{"compound": "Sc2Sb", "space_group": "#129", "expt.": "volume = 23.09 Å³/atom (293 K, diffraction)", "method": "r2SCAN meta-GGA", "volume per atom [Å³ per atom]": 23.2}
{"compound": "HfSe2Br2", "space_group": "#12", "method": "vdW-DF-C09", "volume per atom [Å³ per atom]": 25.5}
{"compound": "Al4NPAs2", "space_group": "#111", "system": "-2% biaxial strain in the (001) plane", "method": "TM", "volume per atom [Å³ per atom]": 17.8}
{"compound": "SrMgInZn", "space_group": "#160", "method": "AM05", "volume per atom [Å³ per atom]": 27.1}